Se$_8$S (C2, #5) | HSE06 | theoretical bandgap: 1.7 eV
ordered Ba$_{0.25}$Ca$_{0.75}$Se (R-3m, #166) | HSE06 | theoretical bandgap: 2.7 eV
lanthanum zinc tin oxide La$_2$ZnSnO$_6$ (P2$_1$/c, #14) | HSE06 | theoretical bandgap: 4.7 eV
Pd$_2$SeI$_2$ (P4$_1$2$_1$2, #92) | an optimally tuned hybrid with spin-orbit coupling | theoretical bandgap: 2.1 eV
TeSe$_2$ (C2, #5) | DD-r2SCANH with spin-orbit coupling | theoretical bandgap: 0.9 eV
SrB$_2$O$_4$ (Aea2, #41) | r2SCAN | theoretical bandgap: 5.7 eV
MgSnN2 (R-3m) | r2SCAN+rVV10 | theoretical bandgap: 2.5 eV; vs experiment: MgSnN2 (alloy, Fm-3m): band gap = 2.3 eV
orthorhombic InS | HSE06+D3 | theoretical bandgap: 1.8 eV; vs experiment: band gap = 1.9 eV (orthorhombic)
SrLu3AlSiO9 (P21/c) | r2SCAN | theoretical bandgap: 4.7 eV
nickel palladium oxide NiPdO$_3$ (R-3, #148) | HSE06 | theoretical bandgap: 2.6 eV
hafnium platinum silicide HfPtSi (F-43m, #216) | HSE06 | theoretical bandgap: 1.7 eV
BaSrMgWN4 (P21/m) | DD-r2SCANH with spin-orbit coupling | theoretical bandgap: 3.6 eV
BeCP$_2$ (I-42d, #122) | HSE06 | theoretical bandgap: 2.0 eV
Ba3Ni2 (P-6m2) | r2SCAN | theoretical bandgap: 0.0 eV
Cs$_2$Cd(SeO$_3$)$_2$ (R-3m, #166) | HSE06 | theoretical bandgap: 5.2 eV
Ca2Dy2Ti2TaNbO8N4 (P1) | HSE06 (remark: 4f levels left out) | theoretical bandgap: 2.7 eV
cristobalite-type BAsO$_4$ | HSE06 | theoretical bandgap: 6.9 eV
yttrium zirconium tantalum oxide YZrTaO$_6$ (P312, #149) | PBE0 | theoretical bandgap: 6.5 eV
Cs$_7$Li$_4$TlTa$_4$O$_{16}$ (P1, #1) | r2SCANh | theoretical bandgap: 4.9 eV
YScTe$_3$Se (P-1, #2) | r2SCAN | theoretical bandgap: 0.5 eV
Cs$_4$HgCdSn$_2$ intermetallic (C2/m, #12) | HSE06 | theoretical bandgap: 0.6 eV
BaMg$_2$Bi$_2$ intermetallic (P-3m1, #164) | DD-r2SCANH with spin-orbit coupling | theoretical bandgap: 0.8 eV
BeW6O12 (R-3) | r2SCAN | theoretical bandgap: 2.1 eV
zinc cobalt sulfide ZnCoS$_2$ (Pmc2$_1$, #26) | r2SCAN | theoretical bandgap: 1.4 eV